First-principles data

According to PBE0, Ba15SrO4F24 [Cm] has a volume of 21.3 Å³/atom. At the r2SCAN+rVV10 level, the Tl2CdSnS4(110) surface [I-42m] shows an ionization energy of 4.84 eV. According to r²SCAN, PtSn7W8O32 [C2] has a shear modulus of 42 GPa and a Young's modulus of 108 GPa. At the r²SCAN level, the Cu2MgSiSe4(001) surface [I-42m] (remark: may be polar) shows a surface energy of 1.12 J/m2. At the G0W0 with spin-orbit coupling level, zinc perrhenate [P-3m1] shows a theoretical band gap of 6.79 eV. At the r²SCAN level, Mn3FeAl4 [P4/mmm] shows a density of 5.01 g/cm³, an energy above competing phases of 14 meV/atom, a cohesive energy of 3.88 eV/atom and a states at Fermi level of 0.49 per eV per atom. According to r²SCAN, ScZr3B [Pm-3m] has a volume of 21.4 Å³/atom. At the r2SCAN+rVV10 level, RaCaNi [P2_1/m] (remark: the magnetic order is undecided) shows a largest atomic moment of 0.11 μB, a magnetisation of 0.01 T, a size of the spin polarisation at Fermi level of 29 % and a lead of parallel spins over the best other order of 1 meV per magnetic atom. According to r2SCAN+rVV10, Sr4GeAs4 [P-43n] has a formation energy of -1.20 eV/atom. At the r²SCAN level, Zr5CuIn3 [P-62m] shows a bulk modulus of 105 GPa. According to r²SCAN, Pt15IrSe16 [Fmmm] has a volume of 21.6 Å³/atom. According to r²SCAN, the (10-13) surface of GdAl2Ge2 [P-3m1] has a surface energy of 0.78 J/m2. According to r2SCAN+rVV10, the Ca10Pb3Bi3(30-34) surface [P-62m] has a work function of 3.47 eV. According to DD-r2SCANH with spin-orbit coupling, TaAsO4 [Pnna] has an excess of the least direct gap over the band gap by DD-r2SCANH of 0.14 eV. According to r²SCAN, Y2Sc3Rh2 [C2/c] has a density of 5.34 g/cm³, an energy above competing phases of 15 meV/atom, a cohesive energy of 5.07 eV/atom and a states at Fermi level of 1.04 per eV per atom. When AlSb (F-43m) is measured, the volume is 28.86 Å³/atom (diffraction). At the r2SCANh level, aluminum antimonide [F-43m] shows a volume of 29.3 Å³/atom. According to r2SCAN+rVV10, CdC2O2N2H6I2 [P-1] has a volume of 15.0 Å³/atom. At the r²SCAN level, the CaLaIn(10-12) surface [P6_3/mmc] shows a surface energy of 0.90 J/m2. At the r²SCAN level, the (01-15) surface of RbGa7 [R-3m] shows a surface energy of 0.64 J/m2. At the r²SCAN level, Mg2AuGa [P2_1/m] shows a density of 7.06 g/cm³, an energy above competing phases of 6 meV/atom, a cohesive energy of 2.82 eV/atom and a states at Fermi level of 0.34 per eV per atom. According to r²SCAN, Li3NiGa [R3m] has a shear modulus of 24 GPa and a Young's modulus of 62 GPa. According to r²SCAN, Ti2Mo2C3 [R-3m] has a shear modulus of 141 GPa and a Young's modulus of 361 GPa. According to r²SCAN, a dilute Nb solute in Hf2N [P42/mnm] has a heat of solution of Nb on Hf's site of 0.39 eV, a heat of solution of Nb on Hf's site at saturation of 0.39 eV and a change of volume by one atom of Nb on Hf's site of -2.8 Å³. According to r²SCAN, the orthorhombic chromium monoboride(111) surface has a surface energy of 2.84 J/m2.